Simulation summary

Formula & Symmetry & Case & Theory & Remark & Atomic volume [Å³ per atom] & experimental value \\
\hline
MgCd3Se2Te2 & Cmmm & - & MACE-MPA-0 (machine-learned potential) & - & 26.0 & - \\
Pb$_3$HgTe$_4$ & P4/mmm & - & GFN1-xTB (tight binding) & - & 29.6 & - \\
FeRh$_3$Al$_2$ & P4/mmm & -1.6% biaxial strain in the (001) plane & DFT-LDA & - & 12.7 & - \\
Hf$_6$CoGa$_2$ & P$\bar{6}$2m & at 4 GPa & PET-OMat-S (machine-learned potential) & - & 18.6 & - \\
Ti$_3$Mo$_5$ & P4/mmm & -2.4% biaxial strain in the (110) plane & r2SCAN+SOC & - & 15.4 & - \\
FePt$_4$Ni$_4$ & I4/mmm & -0.8% uniaxial strain along [100] & MACE-MPA-0 (machine-learned potential) & - & 13.3 & - \\
Mn$_2$Al$_5$Ga & Pbam & - & HSE06 hybrid DFT & not the ground state & 15.9 & - \\
C8H8N18O8 & P-1 & - & SevenNet-0+D3(BJ) (machine-learned potential) & doubtful: it relaxed to a cell whose proportions differ from the given one's by over 8% & 10.9 & volume = 10.31 Å³/atom (85 K, diffraction) \\
SrLiSeF & P4/nmm & - & DFT-LDA & - & 17.9 & - \\
La3Pb7 & Cmmm & - & DFT (PBEsol) & - & 29.8 & - \\
KTlZn2As2 & P-3m1 & - & SCAN & - & 25.5 & - \\
Sn$_4$SiGe$_3$ & R3m & +0.75% uniaxial strain along [0001] & MACE-MPA-0 (machine-learned potential) & - & 28.7 & - \\
Y$_8$Te$_3$ & R$\bar{3}$m & at 8 GPa & r2SCAN meta-GGA & - & 28.2 & - \\
AsInS$_2$ & R3m & - & HSE06 hybrid DFT & - & 23.7 & - \\
Hf$_5$Fe$_4$Au & P4/mmm & - & r2SCAN meta-GGA & - & 16.0 & - \\
O3-NaCoO$_2$ & R$\bar{3}$m & - & PET-MAD-S 1.6+D3(BJ) (machine-learned potential) & - & 9.2 & - \\
Au$_2$PdAg & Fm$\bar{3}$m & - & AM05 & - & 16.3 & - \\
V$_2$O$_5$ & P$\bar{1}$ & - & rVV10 & - & 13.2 & V2O5 (Pmmn): volume = 12.91 Å³/atom (diffraction) \\
EuAuAg & C2/m & - & SevenNet-l3i5 (machine-learned potential) & - & 24.6 & - \\
PuRu & Pm$\bar{3}$m & +1.6% uniaxial strain along [110] & PET-OMat-S (machine-learned potential) & - & 19.3 & unstrained PuRu (Pm-3m): volume = 19.03 Å³/atom (diffraction) \\
Ca$_2$Cd$_3$Cu$_2$ & C2/m & +0.8% biaxial strain in the (001) plane & r2SCAN meta-GGA & - & 21.9 & - \\
Sn$_3$As$_2$Se$_6$ & P$\bar{3}$ & - & PET-MAD-S 1.6 (machine-learned potential) & - & 28.3 & - \\
TaW$_4$Cr$_4$ & I4/mmm & -2% biaxial strain in the (001) plane & r2SCAN meta-GGA & - & 13.9 & - \\
C$_{10}$H$_5$ClO$_3$ & P$\bar{1}$ & at 6 GPa & r2SCAN+D3(BJ) & - & 8.6 & C10H5ClO3 (P-1) at ambient pressure: volume = 10.95 Å³/atom (100 K, diffraction) \\